Simulation summary

| crystal | space group | case | expt. | theory | remark | result |
|---|---|---|---|---|---|---|
| IrNi$_{3}$Ge$_{2}$Si$_{2}$ | Pm, #6 | - | - | PET-OMat-S (machine-learned potential) | - | formation energy per atom -0.41 eV/atom |
| In$_{6}$GaN$_{7}$ | R3, #146 | - | - | SevenNet-l3i5+D3(BJ) (machine-learned potential) | - | shear modulus (VRH average) 50.98 GPa; E$_{VRH}$ 136.0 GPa; c$_{11}$ 223.2 GPa; c$_{12}$ 101.3 GPa; c$_{13}$ 84.56 GPa; c$_{33}$ 241.9 GPa |
| RbNa$_{2}$AgO$_{2}$ | I4/mmm, #139 | - | - | DFT-PBEsol | - | density ρ 4.169 g/cm3; average nearest-neighbor distance 2.272 Å; a-axis length 4.724 Å; unit cell dimension c 9.686 Å; ⟨d$_{NN}$⟩ (Rb site, 14-fold coordination) 3.294 Å |
| zinc-blende BeSe | F-43m | - | - | hybrid DFT (HSE06) | - | electron effective mass 0.33 mₑ |
| LiH$_{2}$I | P2$_{1}$/m, #11 | - | - | DSH | - | computed E$_{gap}$ 7.37 eV |
| CaB$_{6}$ | Pm$\bar{3}$m, #221 | - | volume 10.21 Å³/atom (diffraction) | DFT (r2SCAN) | - | cell volume per atom 10.1 Å^3/atom |
| Y$_{3}$NbO$_{7}$ | Cmcm, #63 | - | - | PBE0 | - | computed E$_{gap}$ 5.22 eV |
| Pb₃STeSe | C2/m | under biaxial strain of -2.4% in the (100) plane | - | DFT-PBEsol | - | strain energy 7.134 meV per atom; direction-averaged in-plane stress σ$_{ip}$ (positive for tension) -1.621 GPa |
| In$_{2}$Cu$_{2}$BiSb | P$\bar{4}$m2, #115 | at a pressure of 2 GPa | - | hybrid DFT (HSE06) | doubtful: the k-mesh, or the interpolation on it, may be too coarse | density of electronic states g(E) within roughly 0.2 eV on either side of the Fermi level 0.372 states/eV per atom |
| NiGaO$_{3}$ | P6$_{3}$/mmc, #194 | - | - | WC | - | density of electronic states g(E) within roughly 0.2 eV on either side of the Fermi level 0.270 states/eV per atom; spin polarization near the Fermi level 99.87 %; maximum spin magnetic moment on a single atom 0.790 μB |
| VMo5ZrN7 | R3m | - | - | r2SCAN+rVV10 | doubtful: it includes the strain energy of another functional's geometry | formation energy per atom -0.61 eV/atom |
| Mn$_{5}$FeCo$_{6}$ | Cmmm, #65 | - | - | DFT (r2SCAN) | - | a-axis length 4.021 Å; lattice constant b 12.05 Å; unit cell dimension c 5.681 Å; density ρ 8.252 g/cm3; average nearest-neighbor distance 2.451 Å |